Simulation summary

r2SCAN+D3(BJ) run on Ti3S3Se2Te (R3), at a pressure of 1 GPa finished: a = 6.035 Å, lattice constant c = 17.89 Å, mass density = 4.640 g/cm3, average distance from each atom to its closest neighbor = 2.468 Å, min. Se–1NN distance = 2.559 Å, maximum first-shell Se–neighbour separation r_max = 2.559 Å
DFT-r2SCAN run on SrCa2SiCl2 (Immm) finished: a = 4.299 Å, lattice constant b = 6.051 Å, lattice constant c = 12.96 Å, mass density = 2.628 g/cm3, average distance from each atom to its closest neighbor = 2.959 Å, mean interatomic distance between calcium and its 6 nearest neighbouring atoms = 3.009 Å
DFT-r2SCAN run on Cu4Sn (I4/m), under biaxial strain of +1.6% in the (001) plane finished: a = 6.041 Å, lattice constant c = 3.717 Å, mass density = 9.131 g/cm3, average distance from each atom to its closest neighbor = 2.587 Å, min. Sn–1NN distance = 2.675 Å, maximum first-shell Sn–neighbour separation r_max = 2.715 Å
DFT-r2SCAN run on Ca2HgF6 (Immm), under biaxial strain of -1.2% in the (001) plane finished: a = 3.819 Å, lattice constant b = 5.420 Å, lattice constant c = 11.79 Å, mass density = 5.370 g/cm3, average distance from each atom to its closest neighbor = 2.348 Å, min. F–1NN distance = 2.337 Å
DFT-r2SCAN run on Al4BAs3Sb2 (R3m), at 0.5 GPa finished: a = 4.040 Å, lattice constant c = 49.94 Å, mass density = 4.143 g/cm3, average distance from each atom to its closest neighbor = 2.408 Å, min. As–1NN distance = 2.074 Å, maximum first-shell As–neighbour separation r_max = 2.466 Å
DFT-PBEsol run on AuInSn2 (P4mm) finished: a = 3.338 Å, lattice constant c = 8.367 Å, mass density = 9.780 g/cm3, average distance from each atom to its closest neighbor = 3.056 Å
DFT-PBEsol run on KInRuH6 (P312) finished: a = 4.695 Å, lattice constant c = 6.043 Å, mass density = 3.758 g/cm3, average distance from each atom to its closest neighbor = 1.822 Å
DFT-r2SCAN run on Cd3ZnS4 (P3m1) finished: a = 4.061 Å, lattice constant c = 13.39 Å, mass density = 4.611 g/cm3, average distance from each atom to its closest neighbor = 2.463 Å
DFT-r2SCAN run on BaTe (Pm-3m), at 6 GPa finished: a = 4.059 Å, mass density = 6.576 g/cm3, average distance from each atom to its closest neighbor = 3.516 Å, min. Te–1NN distance = 3.516 Å, maximum first-shell Te–neighbour separation r_max = 3.516 Å, ΔV/V = -12.34 % [measured: BaTe (Fm-3m) at ambient pressure: density = 5.13 g/cm³ (298 K)]
DFT-PBEsol run on chalcopyrite CdSnAs2, under biaxial strain of -0.8% in the (110) plane finished: a = 6.099 Å, lattice constant c = 11.91 Å, mass density = 5.715 g/cm3, average distance from each atom to its closest neighbor = 2.615 Å, min. As–1NN distance = 2.613 Å, maximum first-shell As–neighbour separation r_max = 2.628 Å [measured: unstrained CdSnAs2 (chalcopyrite, I-42d): a = 6.084, c = 11.916 Å, density = 5.72 g/cm³]
DFT-r2SCAN run on Nb4AsP3 (Pmm2), under biaxial strain of -1.5% in the (001) plane finished: a = 3.310 Å, lattice constant b = 3.326 Å, lattice constant c = 11.70 Å, mass density = 6.952 g/cm3, average distance from each atom to its closest neighbor = 2.538 Å, min. P–1NN distance = 2.526 Å
DFT-r2SCAN run on LiNbO3-type ZnTiO3 (R3c), under biaxial strain of -3% in the (0001) plane finished: a = 4.930 Å, lattice constant c = 14.15 Å, mass density = 5.393 g/cm3, average distance from each atom to its closest neighbor = 1.868 Å, min. Ti–1NN distance = 1.841 Å, maximum first-shell Ti–neighbour separation r_max = 1.841 Å [measured: unstrained ZnTiO3 (R3c): a = 5.095, c = 13.718 Å (powder X-ray diffraction); unstrained ZnTiO3 (R-3): density = 5.12 g/cm³ (298 K)]